DFT (PBEsol) gives C1 Si1 (Pnnm) (P = 3 GPa) a V/N of 10.7 A^3/atom. In experiments on C1 Si1 (24-layer polytype, R3m) at ambient pressure, the volume is 10.37 Å³/atom (diffraction).